Computed values

AlB₃N₂P₂, 2D sheet | HSE06 | theoretical bandgap 2.7 eV
LaAuGe in P6₃/mmc | r²SCAN | formation energy per atom -1.0 eV atom⁻¹
HfCuGa in Pnma, constrained to the HfCuSi lattice | GGA-PBEsol | theoretical bandgap 0.0 eV
Pt₃Cu₂Al in Cmmm | EAM (force field) (remark: doubtful: it relaxed to a cell whose proportions differ from the given one's by over 8%) | compression modulus 193 GPa
TlAlPAs in I41md | TM | electronic density of states near the Fermi level (within about 0.2 eV) 0.364 states/eV per atom
hydrogen chloride in Pnma, under 3 GPa | SCAN | harmonic average of the effective mass of holes over crystal directions 1.257 mₑ
36H-silicon carbide, biaxial ε∥ = -0.5%, (0001) plane | Vashishta (force field) | volume 10 Å^3/atom; vs measured: unstrained SiC (P3m1): volume = 10.33 Å³/atom (diffraction)
Eu₃Rh₈B₆ in Fmmm | PBE+U | net magnetization 1.2 μ_B/atom
Sn₂PtS₆ in C2/m | PET-OMat-S+D3(BJ) (machine-learned potential) | compression modulus 42 GPa
Na2AgF3 in P-3m1 | WC | theoretical bandgap 1.7 eV
NbCo₃Si₅ in I4̄m2 | HSE06 | theoretical bandgap 0.0 eV
HfFeSi in P4/nmm | r²SCAN+rVV10 | electronic density of states near the Fermi level (within about 0.2 eV) 0.510 states/eV per atom
HfTa₃SiC₂ in Cmcm | r²SCAN | density 13.24 g/cm3 | mean nearest-neighbor separation 2.244 Å | a 3.314 Å | unit-cell parameter b 10.41 Å | cell parameter along the c axis 11.25 Å | mean distance between the Ta site and its first-shell neighbors 2.225 Å
MgGa2GeO6 in R3, on the lattice of MgGa2SnO6 | r²SCAN0 | theoretical bandgap 5.3 eV
LaZnAl in P6₃mc | r²SCAN | volume 24 Å^3/atom
Pt2NiCuAl6 in P3m1 | GGA-PBEsol | electronic density of states near the Fermi level (within about 0.2 eV) 0.198 states/eV per atom